- ZnV2O6 [P-1]: r2SCAN meta-GGA r2SCAN full-QHA average linear CTE at 300 K 13.4 ×10⁻⁶ K⁻¹, r²SCAN fraction of the positive part of CTE(300 K) compensated by modes with γi < 0 0.0 %, thermal expansion mismatch (r2SCAN mean αL at 300 K vs. 17 × 10⁻⁶/K) 5.0 ×10⁻⁶ K⁻¹
- Li2ZrN2 [P-3m1]: r2SCAN meta-GGA r2SCAN full-QHA average linear CTE at 300 K 12.9 ×10⁻⁶ K⁻¹, fraction of the positive thermal expansion cancelled by negative-Grüneisen phonons at 300 K (r2SCAN) 0.0 %
- NbB2 [R-3m]: r2SCAN, fully quasi-harmonic r2SCAN full-QHA average linear CTE at 300 K 5.0 ×10⁻⁶ K⁻¹ [experimental value: NbB2 (P6/mmm): linear thermal expansion coefficient 8 10⁻⁶/K (300 to 1300 K)]
- WTcSb [F-43m]: r2SCAN, fully quasi-harmonic r2SCAN full-QHA average linear CTE at 300 K 5.8 ×10⁻⁶ K⁻¹
- Na3Tb(BO3)2 [P212121]: r2SCAN meta-GGA r2SCAN full-QHA average linear CTE at 300 K 6.7 ×10⁻⁶ K⁻¹, r²SCAN fraction of the positive part of CTE(300 K) compensated by modes with γi < 0 36 %, coefficient of linear thermal expansion α along the lowest-expansion axis (300 K, r²SCAN) -41.0 ×10⁻⁶ K⁻¹
- DyPt3Ga2 [P63/mmc]: r2SCAN meta-GGA r2SCAN full-QHA average linear CTE at 300 K 12.4 ×10⁻⁶ K⁻¹, r²SCAN fraction of the positive part of CTE(300 K) compensated by modes with γi < 0 0.0 %
- ZrTe [P-6m2]: r2SCAN+D4, fully quasi-harmonic r2SCAN full-QHA average linear CTE at 300 K 8.9 ×10⁻⁶ K⁻¹
- CaAl2Sb2O7 [R32]: r2SCAN, fully quasi-harmonic r2SCAN full-QHA average linear CTE at 300 K 6.4 ×10⁻⁶ K⁻¹
- Dy2Pd3Ga5 [Ibam]: r2SCAN meta-GGA r2SCAN full-QHA average linear CTE at 300 K 13.2 ×10⁻⁶ K⁻¹, r²SCAN fraction of the positive part of CTE(300 K) compensated by modes with γi < 0 0.0 %
- LaB2C2 [P4/mbm]: r2SCAN, fully quasi-harmonic r2SCAN full-QHA average linear CTE at 300 K 5.3 ×10⁻⁶ K⁻¹
- LaRu2P2 [I4/mmm]: r2SCAN, fully quasi-harmonic r2SCAN full-QHA average linear CTE at 300 K 8.5 ×10⁻⁶ K⁻¹
- Sr-åkermanite (Sr2MgSi2O7): r2SCAN meta-GGA r2SCAN full-QHA average linear CTE at 300 K 9.4 ×10⁻⁶ K⁻¹, r²SCAN fraction of the positive part of CTE(300 K) compensated by modes with γi < 0 0.0 %
- ThOsBN [P4/nmm]: r2SCAN meta-GGA r2SCAN full-QHA average linear CTE at 300 K 6.4 ×10⁻⁶ K⁻¹, fraction of the positive thermal expansion cancelled by negative-Grüneisen phonons at 300 K (r2SCAN) 0.0 %
- Na4MgBi2 [R3m]: r2SCAN+rVV10, fully quasi-harmonic r2SCAN full-QHA average linear CTE at 300 K 43.8 ×10⁻⁶ K⁻¹
- Zn2VO3(IO4) [Pc]: r2SCAN meta-GGA r2SCAN full-QHA average linear CTE at 300 K 10.4 ×10⁻⁶ K⁻¹, r²SCAN fraction of the positive part of CTE(300 K) compensated by modes with γi < 0 2 %, thermal expansion mismatch (r2SCAN mean αL at 300 K vs. 17 × 10⁻⁶/K) 7.1 ×10⁻⁶ K⁻¹
- DyMoB4 [Pbam]: r2SCAN meta-GGA r2SCAN full-QHA average linear CTE at 300 K 5.3 ×10⁻⁶ K⁻¹, r²SCAN fraction of the positive part of CTE(300 K) compensated by modes with γi < 0 0.0 %
- antifluorite Be2C: r2SCAN, fully quasi-harmonic r2SCAN full-QHA average linear CTE at 300 K 7.4 ×10⁻⁶ K⁻¹ [experimental value: linear thermal expansion coefficient 10.4 10⁻⁶/K (mean from room temperature to between 540 and 980 C)]
- Y2Ir3Al9 [Cmcm]: r2SCAN meta-GGA r2SCAN full-QHA average linear CTE at 300 K 8.7 ×10⁻⁶ K⁻¹, r²SCAN fraction of the positive part of CTE(300 K) compensated by modes with γi < 0 0.0 %
- cubic ZnS: r2SCAN meta-GGA r2SCAN full-QHA average linear CTE at 300 K 7.4 ×10⁻⁶ K⁻¹, fraction of the positive thermal expansion cancelled by negative-Grüneisen phonons at 300 K (r2SCAN) 10 % [experimental value: linear thermal expansion coefficient 6.36 10⁻⁶/K (zincblende, 300 K)]
- SrS2 [I4/mcm]: r2SCAN, fully quasi-harmonic r2SCAN full-QHA average linear CTE at 300 K 15.7 ×10⁻⁶ K⁻¹
- Tm3ScNi8Sn4 [Pm-3m]: r2SCAN meta-GGA r2SCAN full-QHA average linear CTE at 300 K 19.7 ×10⁻⁶ K⁻¹, r²SCAN fraction of the positive part of CTE(300 K) compensated by modes with γi < 0 0.0 %
- NaLaS2 [Fd-3m]: r2SCAN meta-GGA r2SCAN full-QHA average linear CTE at 300 K 20.5 ×10⁻⁶ K⁻¹, r²SCAN fraction of the positive part of CTE(300 K) compensated by modes with γi < 0 1 %
- Na2Sr2PbO5 [C2]: r2SCAN meta-GGA r2SCAN full-QHA average linear CTE at 300 K 10.8 ×10⁻⁶ K⁻¹, fraction of the positive thermal expansion cancelled by negative-Grüneisen phonons at 300 K (r2SCAN) 5 %, r²SCAN thermal expansion mismatch with 17 × 10⁻⁶/K (average linear coefficient at 300 K) 6.0 ×10⁻⁶ K⁻¹
- Ca2MgNi3N3 [P-62m]: r2SCAN meta-GGA r2SCAN full-QHA average linear CTE at 300 K 6.1 ×10⁻⁶ K⁻¹, r²SCAN fraction of the positive part of CTE(300 K) compensated by modes with γi < 0 21 %
- BeAl2S4 [I-42m]: r2SCAN, fully quasi-harmonic r2SCAN full-QHA average linear CTE at 300 K 5.8 ×10⁻⁶ K⁻¹
- CaAgAs [Pnma]: r2SCAN meta-GGA r2SCAN full-QHA average linear CTE at 300 K 20.7 ×10⁻⁶ K⁻¹, fraction of the positive thermal expansion cancelled by negative-Grüneisen phonons at 300 K (r2SCAN) 0.0 %
- perovskite KMgF3: r2SCAN meta-GGA r2SCAN full-QHA average linear CTE at 300 K 19.8 ×10⁻⁶ K⁻¹, r²SCAN fraction of the positive part of CTE(300 K) compensated by modes with γi < 0 0.0 %
- monoclinic Ba2MgSi2O7: r2SCAN meta-GGA r2SCAN full-QHA average linear CTE at 300 K 9.9 ×10⁻⁶ K⁻¹, r²SCAN fraction of the positive part of CTE(300 K) compensated by modes with γi < 0 0.0 % [experimental value: linear thermal expansion coefficient 10.3 10⁻⁶/K (303 to 1273 K, high-temperature X-ray powder diffraction)]
- InSn7 [P-43m]: r2SCAN meta-GGA r2SCAN full-QHA average linear CTE at 300 K 6.8 ×10⁻⁶ K⁻¹, fraction of the positive thermal expansion cancelled by negative-Grüneisen phonons at 300 K (r2SCAN) 30 %
- melilite Sr2FeSi2O7: r2SCAN meta-GGA r2SCAN full-QHA average linear CTE at 300 K 8.8 ×10⁻⁶ K⁻¹, r²SCAN fraction of the positive part of CTE(300 K) compensated by modes with γi < 0 4 %
- BeB2S4 [I-42m]: r2SCAN, fully quasi-harmonic r2SCAN full-QHA average linear CTE at 300 K 6.2 ×10⁻⁶ K⁻¹
- Ti2BN [Cmcm]: r2SCAN, fully quasi-harmonic r2SCAN full-QHA average linear CTE at 300 K 6.2 ×10⁻⁶ K⁻¹